First-principles data

Calculations on Hf2NbSb [No. 40] with PET-OMAD-S (machine-learned potential) yield a polycrystalline shear modulus in the Voigt-Reuss-Hill approximation of 52.02 GPa, a polycrystalline Young's modulus (Hill) of 137.1 GPa, a Poisson's ratio (Hill) of 0.318, a polycrystalline P-wave velocity of 4.031 km/s, a shear sound speed (polycrystalline) of 2.083 km/s and a Debye temperature from elastic constants of 256.7 K.

Calculations on hexagonal MnNiSi with r²SCAN (remark: doubtful) yield an orbital part of the moment on the most strongly magnetic element of 0.005 μB.

With vdW-DF, we obtain for Pb2ZrO4 [No. 139] a min. optical phonon freq. at Γ (imag. as negative) of -90.00 cm^-1.

With GGA-PBEsol, we obtain for AuInGeSe2S2 [No. 5] (+1.6% axial strain in the [100] direction) (remark: doubtful) a harmonic average of the effective mass of holes over crystal directions of 1.103 mₑ.

With MACE-MPA-0 (machine-learned potential), we obtain for PdAuSb2 [No. 164] (at 4 GPa) a volume of 21.9 Å³ per atom.

With GGA-PBEsol, we obtain for SnSeTe [No. 12] (-0.5% equibiaxial strain in (100)) a volume of 27.3 Å³ per atom.

Calculations on CoPtNi2Cu4 [No. 107] with GGA-PBEsol yield a ρ_calc of 11.28 g cm⁻³, an avg. NN distance r_NN of 2.499 Å, a lattice parameter along the a axis of 3.576 Å, a unit-cell edge length c of 14.40 Å and a d_avg (Cu site to first-shell neighbours) of 2.643 Å.

Calculations on Ti2MoSi2 [P4/mbm] with HSE06 yield a density of states within about 0.2 eV of the Fermi energy of 0.279 states/eV per atom.

Calculations on Ga2Al5Sb7 [No. 160] (-1% equibiaxial strain in (0001)) with r²SCAN yield a volume of 28.9 Å³ per atom.

With rigid-ion Morse (force field), we obtain for monoclinic Gd2O3 [C2/m] a volume of 14.8 Å³ per atom. Experimentally, Gd2O3 (Ia-3) has a volume of 15.80 Å³/atom (293 K, diffraction).

Calculations on YZnPb [No. 194] (-0.75% equibiaxial strain in (11-20)) with r²SCAN yield a volume of 23.9 Å³ per atom.

With Hartree-Fock, we obtain for Ag4C4N4Te3S [No. 6] (+4.5% equibiaxial strain in (001)) (remark: doubtful) an absorption index k at 589 nm of 0.000.